Calculated properties

LDA+U run on FeO [P63/mmc], spins parallel finished: mean atomic volume = 10.8 A^3/atom; vs lab value: FeO (R-3m): volume = 10.04 Å³/atom (12 K, diffraction)
PBEsol+SOC run on W3Co2Al3 [P-62m, #189] finished: calculated band gap = 0.00 eV
BEEF-vdW run on Cd2ScPd3 [P4/mmm] finished: ΔE_f = -0.60 eV atom⁻¹
hybrid DFT (HSE06) run on MoAl8 [I4/mmm, #139] finished: lowest ω_opt(Γ) (< 0 if imaginary) = 97.95 1/cm
BEEF-vdW run on SiSn [I-4] (remark: doubtful) finished: effective mass of electrons = 0.03 m_0
DFT (r2SCAN) run on ZrFe5B2 [Immm, #71], spins ferromagnetic finished: a = 3.207 Å, cell length b = 6.585 Å, cell length c = 8.474 Å, theoretical density = 7.276 g cm⁻³, mean nearest-neighbor separation = 2.231 Å
DFT (LDA) run on Yb3PbC [Pm-3m, #221] finished: density of electronic states g(E) within roughly 0.2 eV on either side of the Fermi level = 4.018 states/eV per atom
HSE06+BSE run on CsTaAs2O8 [C2/m] finished: exciton binding energy (lowest direct state) = 1.184 eV, energy of the first bright exciton = 3.971 eV, index of refraction at 589 nm (excitons included) = 1.839
GLLB-SC run on CsO2Cl [Cmcm, #63], +3% biaxial strain in the (100) plane (remark: doubtful: the differences between the cells may be largely numerical noise or rounding) finished: hole eff. mass (directional harmonic avg.) = 3.155 m_0
DFT-PBEsol run on InGaO3 II, +3.38% shear strain between [11-20] and [0001] finished: energy relative to the unstrained structure = 3.804 meV/atom, τ_shear = 3.118 GPa
MACE-MPA-0 (machine-learned potential) run on AgScInAl [Pmmm, #47], -1.5% uniaxial strain along [010] finished: energy relative to the unstrained structure = 0.942 meV/atom, uniaxial stress σ (positive in tension) = -1.011 GPa
rVV10 run on C22H10Cl4N2 [P-1, #2] finished: mean atomic volume = 12.0 A^3/atom; vs lab value: volume = 12.57 Å³/atom (174 K, diffraction)
TM run on LaNaSeSO8 [P3m1, #156] (remark: doubtful) finished: hole eff. mass (directional harmonic avg.) = 2.533 m_0
DFT (r2SCAN) run on Rh5Ni3 [Cmmm, #65] finished: density of electronic states g(E) within roughly 0.2 eV on either side of the Fermi level = 1.112 states/eV per atom, DOS spin polarization near E_F = -29.32 %, largest atomic spin magnetic moment = 0.953 μ_B
DFT-PBEsol run on K5PdAgO2 [P4/mmm, #123] finished: lowest ω_opt(Γ) (< 0 if imaginary) = 43.99 1/cm
MACE-MPA-0 (machine-learned potential) run on YbCuIn2 [Cmcm, #63] finished: isotropic shear modulus μ (Hill approximation) = 25.83 GPa, modulus of elasticity (Hill average) = 66.59 GPa, Poisson's ratio ν_H in the Hill approximation = 0.289, polycrystalline longitudinal elastic wave velocity v_l = 3.171 km/s, transverse elastic wave velocity in the polycrystal = 1.727 km/s, Θ_D (elastic) = 203.6 K
optB86b-vdW run on NaAlSe2 [I-42d] (remark: doubtful: it includes the strain energy of another functional's geometry) finished: ΔE_f = -1.05 eV atom⁻¹
r2SCAN+D3(BJ) run on C6N6O3 [P21], +2.25% biaxial strain in the (001) plane finished: maximum distance from O to its first-shell neighbors = 1.383 Å
MS0 run on Hf2Ir2Co2SnAl [P-4m2, #115] finished: density of electronic states g(E) within roughly 0.2 eV on either side of the Fermi level = 0.245 states/eV per atom, DOS spin polarization near E_F = 99.99 %, largest atomic spin magnetic moment = 1.536 μ_B
PET-MAD-S 1.6 (machine-learned potential) run on MgPo (magnesium polonide) [F-43m, #216] finished: mean atomic volume = 36.6 A^3/atom
SevenNet-l3i5 (machine-learned potential) run on Hf3C2Sb [P63/mmc], +1.5% biaxial strain in the (0001) plane finished: energy relative to the unstrained structure = 6.142 meV/atom, half-trace of the in-plane stress tensor (compression negative) = 4.011 GPa
r2SCAN+D3(BJ) run on C5H9NO6S [P-1, #2], +3% uniaxial strain along [001] (remark: doubtful) finished: hole eff. mass (directional harmonic avg.) = 4.692 m_0
HSEsol run on Pd2AuSn [P4/mmm, #123] (remark: doubtful: it relaxed to a cell whose proportions differ from the given one's by over 8%; without LO-TO splitting) finished: highest-frequency Γ mode without LO–TO splitting = 181 1/cm
BLYP run on cubic SrNbO3 finished: ΔE_f = -3.02 eV atom⁻¹
DFT (r2SCAN) run on TiNiCo2 [P4/mmm, #123] (remark: doubtful) finished: mean atomic volume = 11.6 A^3/atom
PET-OMat-S (machine-learned potential) run on Cd3Hg2Se3TeS [Cm] finished: bulk modulus B_0 = 42 GPa
OFR2 run on MoSn2S2Se4 [P3m1, #156] finished: density of electronic states g(E) within roughly 0.2 eV on either side of the Fermi level = 0.203 states/eV per atom
SevenNet-l3i5 (machine-learned potential) run on Hf3Ta2RuN6 [P3m1, #156] finished: mean atomic volume = 11.3 A^3/atom
PET-OMat-S (machine-learned potential) run on BaSn2Te3 [P-3m1, #164], +2.4% uniaxial strain along [0001], other dimensions held finished: energy relative to the unstrained structure = 3.426 meV/atom, uniaxial stress σ (positive in tension) = 1.217 GPa
LAK run on Pb5GeO8 [P-1, #2], -1% biaxial strain in the (001) plane (remark: doubtful) finished: hole eff. mass (directional harmonic avg.) = 1.563 m_0
DFT (r2SCAN) run on Fe8Co3Pt2Ni3 [Amm2, #38] finished: density of electronic states g(E) within roughly 0.4 eV on either side of the Fermi level = 0.745 states/eV per atom, DOS spin polarization near E_F = -63.71 %, largest atomic spin magnetic moment = 2.973 μ_B
hybrid DFT (HSE06) run on vysotskite (palladium sulfide) [P42/m, #84], +1.2% uniaxial strain along [100] finished: calculated direct band gap = 1.081 eV, energy relative to the unstrained structure = 0.842 meV/atom, uniaxial stress σ (positive in tension) = 1.379 GPa; vs lab value: unstrained PdS (P42/m): band gap = 1.6 eV